DFT results

When a (1 1 0) slab of tetragonal intermetallic ScIn in No. 123 is calculated with r2SCAN meta-GGA, the surface energy is 1.09 J/m2. We ran HSE06 hybrid DFT on SrAg2V4O12 in P4/nbm and found that its magnetic moment per atom is 0.00 Bohr magnetons per atom. When a (0001) slab of rhombohedral intermetallic Ba2NiZn in No. 160 is calculated with r²SCAN+rVV10, the surface energy is 0.30 J/m2. When a (1 0 1) slab of tetragonal niobium phosphide (Nb3P) in No. 82 is calculated with r2SCAN meta-GGA, the surface energy is 2.35 J/m2. We ran AFQMC on cohesion (against r²SCAN) on chalcopyrite AgInS2 in I-42d and found that its cohesive energy correction ΔE_coh from AFQMC is 0.09 eV/atom. We ran derived from VASP (r²SCAN) and from the RPA on formation and cohesion (on r²SCAN's orbitals) on tetragonal CaNi2SiP in No. 107 and found that its formation energy difference (RPA − DFT) is 0.113 eV/atom. When KAg2Cl3 in P-3m1 is calculated with HSE06 hybrid DFT, the theoretical direct band gap is 3.31 eV. We ran r²SCAN+rVV10 on Cd3AsI3 in Pm and found that its K0 is 20 GPa. When Rb2SnTe5 in I4/mcm is calculated with r²SCAN+rVV10, the K0 is 20 GPa. We ran HSE06 fit to orders on monoclinic manganese oxide (Mn5O8) in No. 12 (transition: Néel) and found that its T_N^MF (HSE06, energy mapping) is 119 K, its Curie-Weiss temperature from HSE06 energy mapping is 7 K, its spin-wave bandwidth (HSE06, total-energy mapping) is 33 meV and its spin-wave speed c from a spin model fitted to HSE06 energies of magnetic orderings is 4.0 km/s. We ran HSE06 hybrid DFT on orthorhombic rubidium sodium phosphide (RbNa2P) in No. 59 and found that its theoretical electronic band gap is 0.84 eV. We ran OFR2 on HfCr2 in Fd-3m and found that its heat of formation is -0.06 eV/atom. When rhombohedral CaMnTi8(PO4)12 in No. 148 is calculated with r²SCAN+U (remark: the magnetic order is undecided), the magnetic moment per atom is 0.07 Bohr magnetons per atom. When CaAsP2 in P-1 is calculated with r2SCAN meta-GGA, the K0 is 52 GPa. We ran r2SCAN meta-GGA on tetragonal silver magnesium gallium telluride (AgMg2GaTe4) in No. 121 and found that its cell volume per atom is 32.2 A^3/atom. When monoclinic K2GeTe4 in No. 14 is calculated with r²SCAN+rVV10, the cell volume per atom is 36.7 A^3/atom. Measurements on it find a volume of 37.42 Å³/atom (diffraction). We ran GW (G₀W₀@HSE06) on cubic cesium lead oxide (Cs2Pb2O3) in No. 199 and found that its theoretical electronic band gap is 3.37 eV. When orthorhombic magnesium vanadium oxide (MgVO3) in No. 63 is calculated with r2SCAN meta-GGA (remark: the magnetic order is undecided), the magnetic moment per atom is 0.20 Bohr magnetons per atom. When rock-salt caesium fluoride in No. 225 (spin-restricted) is calculated with r2SCAN meta-GGA, the heat of formation is -2.86 eV/atom. As measured, CsF (cubic, Fm-3m) has a formation enthalpy of -553.5 kJ/mol, or -2.868 eV/atom (298 K). We ran r²SCAN+U on orthorhombic manganic oxide in No. 61 and found that its site magnetic moment (max.) is 3.43 μB, its net magnetization is 1.76 T and its ferromagnetic stabilization energy relative to the lowest competing magnetic order is 10 meV per magnetic atom. As measured, it has an ordered moment of 3.1 μB (for Mn, 2 K, neutron powder diffraction). When a (3 0 1) slab of tetragonal intermetallic TiAu4 in No. 87 is calculated with r2SCAN meta-GGA, the surface energy is 1.32 J/m2. We ran HSE06 hybrid DFT on Na2CoGaO4 in P21 and found that its magnetic moment per atom is 0.00 Bohr magnetons per atom. When a (1 1 0) slab of monoclinic manganese iron silicide (MnFeSi2) in No. 4 is calculated with r2SCAN meta-GGA, the surface energy is 1.84 J/m2. When a (2 1 0) slab of orthorhombic intermetallic MnPd2 in No. 62 is calculated with r2SCAN meta-GGA, the workfunction is 4.66 eV.